crystal, space group, case, functional, remark, result, measured
B2 CoFe, Pm-3m, -1% uniaxial strain along [110], CHGNet 0.3.0 (machine-learned potential), without LO-TO splitting, top zone-centre optical mode 180 cm⁻¹, -
CdZnSeTe, P3m1, -0.5% biaxial strain in the (0001) plane, Stillinger-Weber (force field), without LO-TO splitting, top zone-centre optical mode 304 cm⁻¹, -
MoPt2-type VPt2, -, -, PBE, -, volume 14.8 Å3/atom, volume 14.39 Å³/atom (diffraction)
ZrTa2C3, C2/c, -, PBE, -, enthalpy of formation -0.76 eV per atom, -
double perovskite Ba2FeMoO6, -, -, LDA+U, -, magnetic moment 0.40 μ_B/atom, "saturation moment per atom 0.3 μB (double perovskite, polycrystal, high-field value, low temperature, SQUID magnetometry)"
Pd2Ru2GeSi, P-6m2, -, PBEsol, -, lowest zone-centre optic mode frequency (negative when imaginary) -62.34 cm⁻¹, -
CsAgO, I4/mmm, started as I-4m2, MACE-MPA-0 (machine-learned potential), -, enthalpy of formation -0.87 eV per atom, -
half-Heusler TiPtGe, -, -, WC, -, effective mass of electrons 0.54 m_0, -
CdI2-type FeI2, -, "-4.5% biaxial strain in the (0001) plane, other dimensions held", LDA, -, magnetic moment 0.00 μ_B/atom, -
Nb2W5, C2/m, -0.5% biaxial strain in the (010) plane, PBEsol, -, volume 16.0 Å3/atom, -
ZrTiS2Se2, -, 2D sheet, PBEsol, -, unit-cell edge length a 3.550 Å; unit-cell parameter b 6.149 Å; ⟨dNN⟩ 2.485 Å; distance between the outermost atomic planes 3.050 Å; smallest first-neighbour distance of sulfur 2.420 Å; distance from sulfur to the furthest atom in its first coordination sphere 2.510 Å, -
RuNi3GeSi3, Pm, -, PET-OMat-S (machine-learned potential), -, volume 12.9 Å3/atom, -
Mg2CdBiCl3, P4/mmm, -, PBE, doubtful, density of electronic states g(E) within roughly 0.2 eV on either side of the Fermi level 0.020 states/eV per atom, -
Sc2CdSnO6, P-6m2, -, MACE-MPA-0+D3(BJ) (machine-learned potential), -, bulk elastic modulus 138 GPa, -
ordered Ga0.5Al0.5N, P3m1, P3m1 order with 33% unlike pairs, PBEsol, -, enthalpy of formation -1.07 eV per atom, -
ordered CoSi0.5Ge0.5, P4/mmm, +2% uniaxial strain along [110], PBEsol, -, magnetic moment 0.28 μ_B/atom, -
P4S5, P21/m, at 2 GPa, r2SCAN+D3(BJ), -, unit-cell edge length a 6.172 Å; unit-cell parameter b 10.42 Å; length of lattice vector c 6.408 Å; mass per unit volume 2.542 g/cm^3; ⟨dNN⟩ 2.099 Å; smallest first-neighbour distance of phosphorus 2.092 Å, "P4S5 (β, P21/m) at ambient pressure: density 2.26 g/cm³ (single crystal, X-ray density, X-ray diffraction)"
SrPbZrTiO6, Pmm2, -, SCAN, -, hole effective mass (harmonic mean over directions) 0.581 m_0, -
Li2TaNbO6, I4mm, "+1.5% biaxial strain in the (001) plane, other dimensions held", PBE, -, "calculated direct gap Eg,dir 1.840 eV", -
ordered CdS0.1Se0.9, Cm, +4.5% shear strain between [010] and [100], PBEsol, -, hole effective mass (harmonic mean over directions) 0.147 m_0; E_strain 3.197 meV per atom; τ_shear 0.823 GPa, -
CSi4, C2/m, -, PBE, -, density of electronic states g(E) within roughly 0.2 eV on either side of the Fermi level 0.098 states/eV per atom, -
SnSi3C4, P-43m, +0.5% biaxial strain in the (111) plane, PBE, -, effective mass of electrons 0.56 m_0, -
InB3P4, R3m, -, PET-OMAD-S (machine-learned potential), -, enthalpy of formation -0.16 eV per atom, -
antifluorite Li2Te, -, at 1 GPa, B3LYP, -, "calculated direct gap Eg,dir 4.674 eV", -